formula & symmetry & method & remark & result & experiment \\
\hline
Fr2LiCr3F12 & R-3m & HSE06 & - & computed least direct gap 4.80 eV; computed band gap with spin-orbit coupling 4.78 eV & - \\
PbCoTc2O8 & C2/m, #12 & HSE06 & - & computed least direct gap 1.04 eV & - \\
In3GaO6 & Ia-3 & HSE06 & - & computed least direct gap 2.83 eV; computed band gap with spin-orbit coupling 2.75 eV & - \\
SrYAgF6 & P-31c, #163 & HSE06 & - & computed least direct gap 5.19 eV; computed band gap with spin-orbit coupling 5.11 eV & - \\
K3NbO(PO4)2 & P21/c, #14 & HSE06 & - & computed least direct gap 4.69 eV; computed band gap with spin-orbit coupling 4.69 eV & - \\
Ba(SCN)2 & C2/c, #15 & HSE06 & - & computed least direct gap 5.14 eV; computed band gap with spin-orbit coupling 5.12 eV & - \\
rhombohedral In2O3 & - & HSE06 & - & computed least direct gap 2.74 eV; computed band gap with spin-orbit coupling 2.74 eV & band gap = 3.0 eV (corundum type, approximate); In2O3 (bixbyite, Ia-3): band gap = 2.9 eV \\
Rb3U4O12 & R-3m, #166 & HSE06 & - & computed least direct gap 2.97 eV & - \\
C31H41ClCuN5O & P1, #1 & HSE06 & - & computed least direct gap 3.10 eV; computed band gap with spin-orbit coupling 3.05 eV & - \\
SmFe3(BO3)4 & R32, #155 & HSE06 & 4f levels left out & computed least direct gap 3.75 eV & - \\
CsYSeS & P63mc & r2SCAN+rVV10 & - & computed least direct gap 2.94 eV & - \\
K2AmF6 & Immm, #71 & HSE06 & - & computed least direct gap 3.61 eV & - \\
C8H11N7O5 & P-1, #2 & r2SCAN+rVV10 & - & computed least direct gap 2.39 eV & - \\
Tl2BaPbCl6 & P21/c, #14 & r2SCAN+rVV10 & - & computed least direct gap 4.30 eV; computed band gap with spin-orbit coupling 3.71 eV & - \\
GdHICl & P63mc, #186 & HSE06 & - & computed least direct gap 4.34 eV; computed band gap with spin-orbit coupling 3.87 eV & - \\
Sr3Fe2(SeO3)6 & R-3c, #167 & HSE06 & - & computed least direct gap 3.50 eV & - \\
EuMn2Sb2 & P-3m1, #164 & HSE06 & - & computed least direct gap 1.58 eV & - \\
Ba2ZnO3 & C2/c & r²SCAN & - & computed least direct gap 3.56 eV & - \\
KTlCaCl4 & I4mm & HSE06 & - & computed least direct gap 5.43 eV; computed band gap with spin-orbit coupling 5.04 eV; computed least direct gap with spin-orbit coupling 5.04 eV & - \\
CsNa2NbO4 & I-42m & HSE06 & - & computed least direct gap 5.47 eV; computed band gap with spin-orbit coupling 5.43 eV & - \\
Cs2HfCl4F2 & C2/m, #12 & r2SCAN+rVV10 & - & computed least direct gap 4.83 eV; computed band gap with spin-orbit coupling 4.82 eV & - \\
SrS2 & I4/mcm & HSE06 & - & computed least direct gap 3.04 eV; computed band gap with spin-orbit coupling 2.35 eV & SrS2 (C2/c): band gap = 2.47 eV (nanostructure, diffuse reflectance) \\
Cs3Gd(PO4)2 & P21, #4 & HSE06 & - & computed least direct gap 6.18 eV & - \\
CsMgNiCl6 & C2 & HSE06 & - & computed least direct gap 1.51 eV & - \\
KAgTiBr6 & P-31c & HSE06 & - & computed least direct gap 2.08 eV; computed band gap with spin-orbit coupling 2.05 eV & - \\
K2PuHfO6 & Fm-3m, #225 & r2SCAN+U & - & computed least direct gap 1.03 eV; computed band gap with spin-orbit coupling 0.90 eV & - \\
C14H26CdN2O12 & P-1, #2 & HSE06 & - & computed least direct gap 4.18 eV; computed band gap with spin-orbit coupling 4.18 eV & - \\
CuHgMn2O6 & C2/m, #12 & HSE06 & - & computed least direct gap 2.62 eV; computed band gap with spin-orbit coupling 2.25 eV & - \\
ReBr3 & R-3m, #166 & HSE06 & - & computed least direct gap 1.48 eV; computed band gap with spin-orbit coupling 1.45 eV; computed least direct gap with spin-orbit coupling 1.45 eV & - \\
C12H9BrCl3NO & P-1 & HSE06 & - & computed least direct gap 4.39 eV; computed band gap with spin-orbit coupling 4.38 eV & - \\
Li2NpTe3 & C2/m, #12 & HSE06 & - & computed least direct gap 1.49 eV & - \\
Na4Cr2O8·3H2O & Fdd2, #43 & r²SCAN & - & computed least direct gap 3.31 eV & - \\